DFT results

| Compound | Symmetry | System | Method | Result | experiment |
|---|---|---|---|---|---|
| LiCaHfNbO6 | F-43m | - | MACE-MPA-0 (machine-learned potential) | cell volume per atom 13.3 Å³/atom | - |
| trigonal YGa<sub>2</sub>Al<sub>3</sub>N<sub>6</sub> | P3m1 | - | PBE | m<sub>e</sub>* 0.24 m_0 | - |
| cubic PbV<sub>2</sub>SnO<sub>6</sub> | Fm-3m | - | PBEsol | cell volume per atom 11.3 Å³/atom | - |
| tetragonal GaAl<sub>4</sub>Sb<sub>5</sub> | I-4 | - | PBE | cell volume per atom 30.2 Å³/atom | - |
| orthorhombic GaAlNP | Pmm2 | -2% biaxial strain in the (001) plane | PBEsol | unit-cell edge length a 3.418 angstrom; lattice constant b 3.460 angstrom; unit-cell edge length c 5.006 angstrom; theoretical density 3.974 g cm⁻³; ⟨d<sub>NN</sub>⟩ 2.049 angstrom; shortest center-to-vertex distance in the Ga coordination polyhedron 2.042 angstrom | - |
| tetragonal Ga<sub>2</sub>TeS | P4/mmm | - | AM05 | cell volume per atom 21.3 Å³/atom | - |
| Si7C6Ge | Imm2 | -0.8% uniaxial strain along [001] | PBE | computed band gap E<sub>g</sub> 0.00 eV | - |
| Co9S8 | Fm-3m | -3% uniaxial strain along [001] | LDA | density of states within about 0.4 eV of the Fermi energy 0.378 states/eV per atom; strain-induced change in total energy 9.236 meV atom⁻¹; uniaxial stress (+ tensile, − compressive) -7.846 GPa | - |
| Fe3GeS4O | P-6m2 | - | PET-OMat-S (machine-learned potential) | bulk modulus K 74 GPa | - |
| monoclinic W<sub>4</sub>Se<sub>5</sub>Te<sub>3</sub> | Cm | - | PBE+D3(BJ) | unit-cell edge length a 27.11 angstrom; lattice constant b 3.361 angstrom; unit-cell edge length c 5.800 angstrom; theoretical density 9.696 g cm⁻³; ⟨d<sub>NN</sub>⟩ 2.580 angstrom; conventional unit-cell parameter β 101.3 ° | - |
| chromium aluminum niobium selenide (Cr2AlNbSe6) | R3, No. 146 | - | r²SCAN | density of states within about 0.2 eV of the Fermi energy 0.247 states/eV per atom; spin polarization near E<sub>F</sub> -96.74 %; largest on-site spin moment 2.900 μB | - |
| rhombohedral CoFe | R-3m | - | r²SCAN | net spin moment 2.24 μ_B/atom | CoFe (Pm-3m): saturation moment per atom 2.42 μB (ordered alloy) |
| trigonal Cd<sub>3</sub>Mg<sub>3</sub>S<sub>5</sub>Se | P3m1 | - | PBEsol | computed minimum vertical band gap 1.604 eV | - |
| tetragonal La<sub>2</sub>RuCuSb<sub>4</sub> | P-4m2 | +1% biaxial strain in the (100) plane | PBE | cell volume per atom 25.7 Å³/atom | - |
| cubic AlCu | Pm-3m | started as P4/mmm | EAM (force field) | cell volume per atom 11.5 Å³/atom | AlCu (C2/m): volume 14.03 Å³/atom (diffraction) |
| cubic perovskite potassium niobate | - | - | GW (G₀W₀@PBEsol) | computed minimum vertical band gap 3.297 eV | - |